DFT results

Calculations on Mo₄ZnSiC₂ in P-6m2 with r2SCAN meta-GGA yield a volume per atom of 13.0 Å3/atom.
With r2SCAN meta-GGA, we obtain for HfFeNiSi2 in I-4m2 (remark: without LO-TO splitting) a highest-frequency Γ mode without LO–TO splitting of 534 1/cm.
With PET-OMAD-S (machine-learned potential), we obtain for ZnGa₂SiAs₄ in I-42m (+1% biaxial strain parallel to (100)) (remark: without LO-TO splitting) a highest-frequency Γ mode without LO–TO splitting of 370 1/cm.
Calculations on SrAg₂ in C2/m with HSE06 hybrid DFT yield an electronic DOS in a window of about ±0.4 eV centered on the Fermi energy of 0.335 states/eV per atom.
Calculations on KLiCu2Br4 in I222 (+1% uniaxial strain along [010], other dimensions held) with HSE06 hybrid DFT (remark: without LO-TO splitting) yield a highest-frequency Γ mode without LO–TO splitting of 299 1/cm.
With DFT-LDA, we obtain for rhodium bromide (RhBr₃) in C2/m a frequency of the lowest Γ-point optical mode (negative values denote imaginary frequencies) of 73.14 1/cm.
With HSE12s, we obtain for Ga4AlN4P in R3m an electronic DOS in a window of about ±0.2 eV centered on the Fermi energy of 0.052 states/eV per atom.
With PBEsol+DMFT, we obtain for TiAu₂ in I4/mmm a largest long-lived d-shell local moment in the paramagnetic state of 0.406 Bohr magnetons, a highest instantaneous on-site magnetic moment of the d electrons of 1.685 Bohr magnetons and a quasi-particle mass in units of the bare band mass of 1.470.
Experimentally, RuTe2 (Pa-3) at ambient pressure has a band gap of 0.39 eV (single crystal, optical absorption). With HSE06 hybrid DFT, we obtain for RuTe2 in Pa-3 (at 2 GPa) a calculated bandgap of 0.70 eV.
Calculations on Bi₃S₃O₂ in I4/mmm with r2SCAN+D3(BJ) (remark: without LO-TO splitting) yield a highest-frequency Γ mode without LO–TO splitting of 531 1/cm.
Calculations on NbPd₂ in Immm (-2% biaxial strain parallel to (100)) with HSE06 hybrid DFT yield a volume per atom of 15.2 Å3/atom.
With DSH, we obtain for CaSnP₂ in I-42d a calculated bandgap of 2.21 eV.
Calculations on NaLiH₂S₂ in C2 with DFT (PBEsol) yield a cell parameter a of 5.693 Å, a cell length b of 5.670 Å, a cell length c of 6.695 Å, a density ρ of 1.480 g/cm³, an average distance from each atom to its closest neighbor of 1.784 Å and an angle β between the conventional lattice vectors a and c of 94.10 degrees.
With GFN1-xTB (tight binding), we obtain for Cu₂ZnI₄ in I-42m (remark: without LO-TO splitting) a highest-frequency Γ mode without LO–TO splitting of 188 1/cm.
Calculations on Hf3SSe5 in P3m1 with HSE06 hybrid DFT yield a calculated direct band gap of 2.081 eV.
With rev-vdW-DF2, we obtain for AlBN₂ in Pm (at 2.5 GPa) a frequency of the lowest Γ-point optical mode (negative values denote imaginary frequencies) of 278.4 1/cm, an average κ_L at room temperature of 71.55 W/(m K) and a mean κ_lat of the monoisotopic crystal at room temperature of 72.37 W/(m K).
With PET-OMAD-S (machine-learned potential), we obtain for SrMgNI in P6₃mc a single-crystal elastic constant C44 of 20.94 GPa, a Hill-averaged Poisson ratio of 0.280, a longitudinal wave velocity of the polycrystalline aggregate of 4.430 km s⁻¹, a polycrystalline transverse sound velocity of 2.448 km s⁻¹ and a Debye temperature from elastic constants of 293.1 K.
Calculations on NbVRh₄Sn₂ in Cmmm with rSCAN (remark: not the ground state; doubtful: it includes the strain energy of another functional's geometry) yield a mixing energy relative to VRh₂Sn and NbRh₂Sn in the I4/mmm structure of -18.41 meV/atom.
With DFT (PBEsol), we obtain for LaBi₂O₄Br in P4/mmm ([100] axis strained by +1.6%, remaining dimensions unchanged) a frequency of the lowest Γ-point optical mode (negative values denote imaginary frequencies) of 47.46 1/cm, a relative permittivity ε_r (electronic contribution, averaged over directions) of 6.204 and a mean long-wavelength refractive index of 2.491.
Calculations on Ba₃Al₂Zn in P4/mmm with r2SCAN+D4 yield an electronic DOS in a window of about ±0.2 eV centered on the Fermi energy of 0.802 states/eV per atom.
With HSE06 hybrid DFT, we obtain for Ti₂MnIr₂CuGa₂ in P-4m2 a volume per atom of 13.6 Å3/atom.
With DFT (PBEsol), we obtain for Mg₂Cd₃SeTe₄ in R3m a frequency of the lowest Γ-point optical mode (negative values denote imaginary frequencies) of 21.02 1/cm.
Calculations on InGa₃P₂Sb₂ in Pm with r2SCAN meta-GGA yield a formation energy per atom of -0.25 eV per atom.
Calculations on ordered CaS₀.₅Te₀.₅ in P4/mmm with r2SCAN meta-GGA (remark: without LO-TO splitting) yield a highest-frequency Γ mode without LO–TO splitting of 239 1/cm.